According to PBE, α-quartz GeO<sub>2</sub>(0001) surface (9.6 Å thick film) has an ionization energy of 8.25 eV. According to PBEsol, PdNi<sub>4</sub>(10-11) surface (R-3m, rhombohedral) (8.8 Å thick film) has a theoretical band gap of 0.00 eV. According to PBE, a freestanding sheet of HfPtSe<sub>2</sub>Te<sub>2</sub> has a mean distance to the nearest neighbour of 2.616 Å and a mean distance from Se to its 3 nearest neighbours of 2.645 Å. According to PET-MAD-S 1.6+D3(BJ) (machine-learned potential), a freestanding sheet of Hf<sub>2</sub>ZrSe<sub>6</sub> (C2/m, monoclinic) (2L) has a cleavage energy of 0.34 J/m2. At the PBE level, TiTa<sub>3</sub>Mo<sub>4</sub> (Cmm2, orthorhombic) shows a density of states within about 0.4 eV of the Fermi level of 0.874 states/eV per atom. According to LDA, Sb substituting for Si (site 4 of 5) in Ge7Si5 (P3m1) (1 in 15) (remark: doubtful: it includes the strain energy of another functional's geometry) has a substitution energy of 0.83 eV. According to PBE, In<sub>5</sub>P<sub>3</sub>As<sub>2</sub> (I-4m2, tetragonal) (remark: without LO-TO splitting) has a top optical phonon of 306 cm-1. According to MACE-MPA-0 (machine-learned potential), HfSeTe (P3m1, trigonal) (remark: doubtful: it includes the strain energy of another functional's geometry) has an energy of formation of -1.08 eV/atom. According to PBE, CdScInO<sub>4</sub> (R3m, rhombohedral) has a lattice constant a of 3.488 Å and a lattice constant c of 28.19 Å. According to LDA, Si on the Ga site (Si<sub>Ga</sub>) (site 4 of 4) in Ga<sub>4</sub>AlAs<sub>5</sub> (R3m, rhombohedral) (substitution level 1/16) (remark: doubtful: it includes the strain energy of another functional's geometry) has a substitution energy of 1.29 eV. According to PBE, As on the S site (As<sub>S</sub>) (site 1 of 3) in Hf<sub>2</sub>ZrS<sub>6</sub> (P-3m1, trigonal) (substitution level 1/24) (remark: doubtful: the moment doesn't fit the electron count, so bands are partly filled on this k-mesh) has a net spin moment of the cell of 0.750 μB and a largest spin moment on one atom of 0.183 μB. At the MACE-MPA-0 (machine-learned potential) level, orthorhombic KCNS shows a volume of 22.2 Å³/atom. Experimentally, it has a volume of 20.93 Å³/atom (diffraction). At the MACE-MPA-0 (machine-learned potential) level, MgCd<sub>4</sub>ZnSeS<sub>5</sub> (Pm, monoclinic) shows a shear modulus (Hill average) of 16.88 GPa, a Young's modulus (Hill average) of 45.63 GPa, a highest zone-centre vibration of the computed cell of 327.0 cm⁻¹, an energy of mixing from MgCd4ZnSe6 and MgCd4ZnS6 in the Pm structure of 10.19 meV/atom, a Poisson's ratio (Hill average) of 0.352 and a longitudinal speed of sound in a polycrystal of 4.167 km/s. According to r²SCAN, YAuGe (P63mc) has a theoretical band gap of 0.00 eV. Experimentally, it has a band gap of 0 eV (a metal, no gap). According to WC, AgAl(11-20) surface (P-6m2, hexagonal) (7.3 Å thick film) (remark: doubtful: it includes the strain energy of another functional's geometry) has a surface energy of 1.12 J/m2. According to PBEsol, a neutral Zr-on-Hf antisite in HfZrC2 (R-3m) (28-atom cell, from the pure elements) has a defect formation energy of 0.15 eV.